Computed values

compound & symmetry & measured & theory & result \\
\hline
Sc2TaIr5B2 & P4/mbm & - & r2SCAN & resistivity times mean free path along worst axis 154 ×10⁻¹⁶ Ω m² \\
CuGe$_{6}$Tb$_{2}$ & Amm2 & - & r2SCAN & reflectance (450 nm) 60 %; reflectance (550 nm) 62 %; reflectance (633 nm) 63 %; reflectance (650 nm) 63 % \\
C17H15FO3S & P-1 & - & r2SCAN + spin-orbit coupling & valence spin splitting 0.00 meV; valence spin splitting coefficient α 0.00 eV Å; conduction spin splitting 0.00 meV; conduction spin splitting coefficient α 0.00 eV Å \\
Ga$_{13}$Mg$_{3}$ & Amm2 & - & r2SCAN & interband ε2 (3 eV) 6.8; interband ε2 (5 eV) 1.3 \\
BRh$_{3}$ & Imm2 & - & r2SCAN & unscreened plasma energy of free electrons 5.24 eV; least unscreened plasma energy over polarisations 4.18 eV; lowest plasmon 12.88 eV; plasmonic quality −ε1/ε2 at 633 nm 0.45; sunlight absorbed by an opaque piece 27 %; daylight through a 10 nm film 16 % \\
strontium iron molybdenum oxide & P2$_{1}$/c & Sr2FeMoO6 (I4/mmm): volume = 12.28 Å³/atom (diffraction) & r2SCAN+U & volume 12.3 Å³/atom \\
NiPd$_{3}$Sb$_{4}$Sr$_{2}$ & P$\bar{4}$m2 & - & r2SCAN & quadrupole coupling size (Ni) 4.03 MHz; highest NQR line (Ni) 2.01 MHz \\
AsFNi & P2$_{1}$ & - & r2SCAN & elastic constant (C44) 62.4 GPa; elastic constant (C55) 34.2 GPa; elastic constant (C66) 52.7 GPa; elastic constant (C15) -0.1 GPa; elastic constant (C25) -3.8 GPa; elastic constant (C35) -1.6 GPa \\
MgO$_{4}$Ru & P2$_{1}$/c & - & r2SCAN & largest spin moment within a sphere 0.86 μB; best other order less best altermagnet -2.6 meV per magnetic atom \\
Ag$_{4}$Al$_{4}$Mg$_{3}$ & Immm & - & r2SCAN & nearest neighbours (Ag–Al) 2.55 Å; nearest neighbours (Mg–Ag) 2.87 Å \\
C$_{8}$H$_{4}$F$_{3}$NO$_{3}$ & Pnma & - & HSE06 & computed band gap 3.79 eV \\
BrITi & Pmn2$_{1}$ & - & r2SCAN+U+rVV10 & net magnetic moment 0.00 μB/atom \\